CHGNet 0.3.0 (machine-learned potential) run on orthorhombic TiFeO3 (Amm2, #38) finished: atomic volume = 12.2 Å³/atom; vs experiment: TiFeO3 (R-3): volume 10.53 Å³/atom (diffraction)
LAK run on rhombohedral CsInS2 (R-3m, #166) finished: atomic volume = 27.9 Å³/atom
DFT-LDA run on tetragonal CrSn2 (I4/mmm, #139) finished: atomic volume = 17.7 Å³/atom; vs experiment: CrSn2 (Fddd): volume 19.60 Å³/atom (diffraction)
r²SCAN run on monoclinic Cs2Hg2Br2ICl3 (Pm, #6) finished: atomic volume = 40.9 Å³/atom
GGA-PBEsol run on tetragonal YAuOSe (P4/nmm, #129) finished: atomic volume = 17.7 Å³/atom
DFT-LDA run on LiBiS2 (R-3m), +0.75% biaxial strain in the (0001) plane finished: atomic volume = 20.3 Å³/atom
HSE03 run on orthorhombic TiAg (Pmma, #51), +1.2% biaxial strain in the (010) plane finished: atomic volume = 17.6 Å³/atom; vs experiment: unstrained TiAg (P4/mmm): volume 17.17 Å³/atom (diffraction)
HSE run on tetragonal Hf2Al (I4/mcm, #140) finished: atomic volume = 20.5 Å³/atom
GGA-PBEsol run on orthorhombic SrMg5Pd2 (Immm, #71) finished: atomic volume = 22.5 Å³/atom
r²SCAN run on orthorhombic K3BiSe4 (Cmmm, #65) finished: atomic volume = 31.9 Å³/atom
GGA-PBEsol run on monoclinic GeSi3 (P2/m, #10) finished: atomic volume = 20.6 Å³/atom
PET-OMat-S (machine-learned potential) run on tetragonal Ni2CuGa (I-4m2, #119) finished: atomic volume = 11.7 Å³/atom
SevenNet-0 (machine-learned potential) run on rhombohedral BaHfAs2 (R-3m, #166) finished: atomic volume = 27.3 Å³/atom
rev-vdW-DF2 run on rhombohedral HgCdSe2 (R3m, #160) finished: atomic volume = 30.2 Å³/atom
GGA-PBEsol run on orthorhombic YPt (Cmcm, #63) finished: atomic volume = 21.5 Å³/atom
PET-OMat-S (machine-learned potential) run on 2H delafossite YCuO2 finished: atomic volume = 15.6 Å³/atom
r2SCAN0 run on monoclinic Y3Ga2InN6 (C2/m, #12) finished: atomic volume = 12.6 Å³/atom
MACE-MPA-0 (machine-learned potential) run on Ag2Cu5 (I4/mmm) finished: atomic volume = 13.8 Å³/atom
PET-MAD-S 1.6 (machine-learned potential) run on rhombohedral Ga4PN3 (R3m, #160) finished: atomic volume = 13.3 Å³/atom
MACE-MPA-0 (machine-learned potential) run on MgZn3O4 (Cmcm) finished: atomic volume = 12.9 Å³/atom
r2SCAN+SOC run on rhombohedral In3Al2N3As2 (R3m, #160), at 1.5 GPa finished: atomic volume = 17.7 Å³/atom
ωB97X run on double perovskite strontium aluminum tantalate finished: atomic volume = 12.0 Å³/atom
optB88-vdW run on tetragonal Rb2SeBr4 (I4/mmm, #139) finished: atomic volume = 36.8 Å³/atom
PET-OMat-S+D3(BJ) (machine-learned potential) run on orthorhombic AlBNAs (Amm2, #38) finished: atomic volume = 16.2 Å³/atom
r2SCAN-L run on orthorhombic ZnPbHg2SeTe3 (Pmm2, #25) (remark: doubtful: it relaxed to a cell whose proportions differ from the given one's by over 8%) finished: atomic volume = 34.4 Å³/atom
GGA-PBEsol run on rhombohedral SiGe7 (R3, #146) finished: atomic volume = 20.4 Å³/atom
PET-MAD-S 1.6 (machine-learned potential) run on CaCu2Sn2 (C2/m) finished: atomic volume = 21.1 Å³/atom
mBEEF run on rhombohedral Zr2Cr3Ir (R-3m, #166) finished: atomic volume = 14.9 Å³/atom
vdW-DF3-opt1 run on trigonal diantimony trisulfide (Sb2S3) (P-3m1, #164) finished: atomic volume = 24.5 Å³/atom; vs experiment: Sb2S3 (Pnma): volume 24.22 Å³/atom (128 K, diffraction)
DFT-LDA run on trigonal HfMoS3Te (P3m1, #156), +0.8% biaxial strain in the (0001) plane finished: atomic volume = 20.3 Å³/atom
HSE run on orthorhombic Ti3Mn (Immm, #71), at 1.5 GPa finished: atomic volume = 14.9 Å³/atom
r2SCAN+D3(BJ) run on trigonal MoVS2Se2 (P3m1, #156), at 1 GPa finished: atomic volume = 18.5 Å³/atom